First-principles data

| compound | space group | observed | method | remark | volume per atom [Å3/atom] |
|---|---|---|---|---|---|
| cubic zinc disulfide | Pa-3 | - | r2SCAN+D4 | - | 17 |
| orthorhombic molybdenum(II) iodide | Cmce | volume = 34.64 Å³/atom (diffraction) | B3LYP | it relaxed far from the starting structure | 44 |